Simulation summary

In the lab, CaF2 (Fm-3m) shows a smallest direct gap of 12.1 eV (far-UV reflectance). HSE06@PBE gives CaF2 [P4/mmm] a calculated lowest direct bandgap of 8.409 eV.

PBE0@PBE predicts that SnSi₅ [P3m1] has a calculated lowest direct bandgap of 1.615 eV.

GFN1-xTB (tight binding) predicts that Ti₃ZrO₈ [Cm] (at 10 GPa) has a calculated lowest direct bandgap of 2.114 eV.

PBE0@PBE gives CdMg₃S₄ [P-43m] (-4.5% biaxial strain in the (111) plane) a calculated lowest direct bandgap of 4.345 eV.

LDA predicts that Na₆SbBi [P-6m2] (-0.5% uniaxial strain along [1-100]) (remark: doubtful: the gap is so narrow that the bands may be crossed or inverted) has a calculated lowest direct bandgap of 0.145 eV.

HSE06@PBE gives CaSrS₂ [P4/mmm] a calculated lowest direct bandgap of 3.572 eV.

In experiments on AlP (zincblende, F-43m), the smallest direct gap is 3.62 eV (300 K, excitonic gap, photoluminescence). LDA gives wurtzite aluminium phosphide [P6₃mc] a calculated lowest direct bandgap of 2.316 eV.

HSE06@PBE gives MoW₃O₁₂ [Pmm2] (-0.8% biaxial strain in the (001) plane) a calculated lowest direct bandgap of 1.984 eV.

HSEsol gives a nanosheet of SnGeS₂ a calculated lowest direct bandgap of 2.479 eV.

HSE06@PBE gives antifluorite sodium sulphide (-1.6% biaxial strain in the (001) plane) a calculated lowest direct bandgap of 3.452 eV.

HSE06@PBE predicts that SnSiC₂ [P-4m2] (-1.5% biaxial strain in the (110) plane) has a calculated lowest direct bandgap of 2.776 eV.

WC gives ScGe2SbTe5 [P3m1] a calculated lowest direct bandgap of 0.379 eV.

HSE03 predicts that TiHfY₂O₇ [Cm] has a calculated lowest direct bandgap of 5.756 eV.

PBE+D3(BJ) predicts that ZnCdCl₄ [C2/m] has a calculated lowest direct bandgap of 3.837 eV.

As measured, CdS (F-43m) has a band gap of 2.4 eV (zincblende, 300 K, direct). PW91 gives zincblende cadmium sulphide [F-43m] a calculated lowest direct bandgap of 1.154 eV.

In the lab, In0.25Ga0.75N (alloy, wurtzite, P63mc) shows a band gap of 2.71 eV (film, spectroscopic ellipsometry). PBE0@PBE gives Ga₃InN₄ [P6₃mc] a calculated lowest direct bandgap of 2.936 eV.

GGA-PBEsol gives Ga₄TeSe₂S [P3m1] a calculated lowest direct bandgap of 0.309 eV.

PBE0@PBE gives Li8HfO6 [R-3] (-2.4% biaxial strain in the (11-20) plane) a calculated lowest direct bandgap of 8.371 eV.

HSE06@PBE predicts that a nanosheet of Mo₂SSe₃ (+1.5% biaxial strain in its plane) has a calculated lowest direct bandgap of 2.006 eV.

PW91 predicts that Au₃NaS₂ [Fd-3m] has a calculated lowest direct bandgap of 0.274 eV.

r²SCAN gives norsethite MgBaC₂O₆ [R-3m] (started as R-3m) a calculated lowest direct bandgap of 4.790 eV.

r²SCAN predicts that SnHfSr₂O₆ [C2/m] (at 1.5 GPa) has a calculated lowest direct bandgap of 4.703 eV.

Experimentally, unstrained Ga5PAs4 (alloy, F-43m) has a band gap of 1.62 eV (300 K). PBE0 predicts that Ga₅PAs₄ [I-4] (+0.75% biaxial strain in the (001) plane) has a calculated lowest direct bandgap of 1.804 eV.

r2SCAN+D3(BJ) predicts that HgCdSSe [P3m1] (-0.75% uniaxial strain along [11-20]) has a calculated lowest direct bandgap of 0.151 eV.

RPBE predicts that ScLiBa₂O₄ [P4/mmm] (+1% biaxial strain in the (001) plane, other dimensions held) has a calculated lowest direct bandgap of 2.113 eV.

HSE06@PBE predicts that SnHfSi2O8 [Imm2] has a calculated lowest direct bandgap of 4.843 eV.

PBE0@PBE predicts that PdPtRb₄C₄ [P-3m1] (+3% biaxial strain in the (0001) plane, other dimensions held) has a calculated lowest direct bandgap of 2.917 eV.

WC gives InScN₂ [R-3m] (+1% biaxial strain in the (10-10) plane) a calculated lowest direct bandgap of 2.090 eV.

PW91 gives Y₂GaInN₄ [P-42m] a calculated lowest direct bandgap of 0.459 eV.

Experimentally, unstrained SiO2 (P42/mnm) has an optical gap of 8.75 eV (single crystal, 290 K, optical absorption threshold). HSE06@PBE predicts that SiO2 [P6222] (+2% biaxial strain in the (11-20) plane) has a calculated lowest direct bandgap of 7.553 eV.

HSE06@PBE predicts that a nanosheet of MoWSe₄ (+0.8% biaxial strain in its plane) has a calculated lowest direct bandgap of 1.925 eV.

HSE06@PBE gives GeSi₂O₆ [C2] a calculated lowest direct bandgap of 6.868 eV.